Simulation summary

Compound & Symmetry & Case & Theory & Calculated min. direct gap [eV] & lab value \\
\hline
ThOSe & P4/nmm & structure relaxed at the r²SCAN level & hybrid DFT (HSE06) & 1.61 & band gap = 1.65 eV (single crystal, single-crystal optical absorption) \\
Mn15Si26 & I-42d & - & B3LYP & 0.56 & band gap = 0.7 eV (single crystal, thermal gap, extrapolated to 0 K, corrected for MnSi precipitates, resistivity vs temperature) \\
Li2SiO3 & Cmc2_1 & - & B3LYP & 7.79 & - \\
InI (indium iodide) & Cmcm & cell and ions relaxed in r2SCAN+rVV10 & evGW0 & 2.16 & - \\
LiSrAl3N4 (lithium strontium aluminum nitride) & P-1 & - & DFT-PBEsol & 3.08 & - \\
rock salt SmTe & Fm-3m & 4f states included as valence states & PBE0 & 1.49 & band gap = 0.65 eV \\
wurtz-stannite Li2CdGeS4 & - & structure relaxed at the r²SCAN level & G0W0 from r2SCAN & 4.09 & band gap = 3.05 eV (powder, diffuse reflectance) \\
cubic Hf3N4 & - & - & r2SCAN0 & 2.90 & band gap = 1.8 eV (cubic Th3P4 type, nearly direct; spectroscopy combined with theory, soft X-ray spectroscopy) \\
Bi2MoO6 (bismuth molybdenum oxide) & P2_1/c & - & r2SCAN+rVV10, corrected for spin-orbit coupling & 2.61 & - \\
skutterudite IrSb3 & - & - & HSE06, corrected for spin-orbit coupling & 0.75 & - \\
orthorhombic LuFeO3 & Pnma & r2SCAN+U relaxed structure & hybrid DFT (HSE06) & 3.70 & optical gap = 2.06 eV (orthorhombic perovskite, powder, direct-transition Tauc fit, UV-vis absorbance) \\
BSb & F-43m & on the r2SCAN structure & GLLB-SC & 2.85 & - \\
BaLa2In2S7 (barium lanthanum indium sulfide) & Pbam & - & RPBE & 1.46 & - \\
trigonal Te & - & cell and ions relaxed in r2SCAN+rVV10 & r2SCANh & 0.72 & band gap = 0.35 eV (300 K) \\
K3CdB5O10 & P2_1/c & - & PBE+D3 & 3.95 & - \\
chalcopyrite ZnGeP2 & I-42d & - & r2SCAN0 & 2.81 & smallest direct gap = 2.34 eV (chalcopyrite, 298 K, at Gamma) \\